Task: estimate the DFT (PBEsol) result for ordered Ta0.5Nb0.5Mo4 in Cmmm (+2% biaxial strain in the (001) plane).
Answer: half-trace of the in-plane stress tensor (compression negative) 7.224 GPa

When Ag2CO3 (P21/m) is measured, the band gap is 2.36 eV (monoclinic, powder, UV-vis diffuse reflectance).
Task: estimate the HSE06 hybrid DFT result for Ag2CO3 in P21/m.
Answer: theoretical bandgap 2.1 eV

Task: estimate the HSE06 hybrid DFT result for Al5Mg in P-62m (on the lattice of MgGa5) (remark: doubtful).
Answer: near-Fermi-level density of states (DOS, window half-width ≈ 0.2 eV) 0.371 states/eV per atom

Q: What does DFT (PBEsol) give for barium diazenide (BaN2) in I4/mmm (on the lattice of SrN2) (remark: doubtful: two programs disagree under PBEsol)?
A: The mean magnitude of the group velocity on the Fermi surface is 6.403 10⁵ m/s.

Q: What does MACE-MPA-0 (machine-learned potential) give for NiRuGe2 in P4/mmm?
A: The compression modulus is 175 GPa.

Task: estimate the HSE06 hybrid DFT result for Ba6S5Te in C2/m (remark: without LO-TO splitting).
Answer: highest optical phonon frequency at Γ 218 cm⁻¹

Task: estimate the MN15-L result for 1T-VSe2 in P-3m1 (+1.6% biaxial strain in the (0001) plane, other dimensions held).
Answer: near-Fermi-level density of states (DOS, window half-width ≈ 0.2 eV) 0.471 states/eV per atom, mean magnitude of the group velocity on the Fermi surface 1.826 10⁵ m/s, spin polarization ratio near the Fermi energy 85.03 % and maximum spin magnetic moment on a single atom 1.662 μB

Q: What does AM05 give for OsRbF6 in R-3?
A: The maximum spin magnetic moment on a single atom is 2.164 μB.